Calculated properties

Ca4IrSn12 (Im-3m, No. 229) by DFT (r2SCAN) → G 11 GPa, elastic modulus 32 GPa
Pt8CuAg15 (Cm, No. 8), (021) facet by r2SCAN+rVV10 → surface energy 1.54 J m⁻²
ScCu3Al2 (P6/mmm, No. 191) by DFT (r2SCAN) → cell volume per atom 14.8 Å³/atom
CoPtP (Pmn21, No. 31) by DFT (r2SCAN) → magnetic moment 0.00 μB per atom
tungsten disilicide (WSi2) (C2/m, No. 12) by DFT-PBEsol → cell volume per atom 13.3 Å³/atom; vs experiment: WSi2 (I4/mmm): volume 13.48 Å³/atom (diffraction)
EuZn7Ni8(CN)32 (I-42m, No. 121) by HSEsol → theoretical band gap 2.17 eV
GdGaAl34N36 (P3m1, No. 156) by DFT (r2SCAN) → G 123 GPa, elastic modulus 307 GPa
Pd2Cu10AgAu11 (P4/mmm, No. 123) by DFT (r2SCAN) → K_0 156 GPa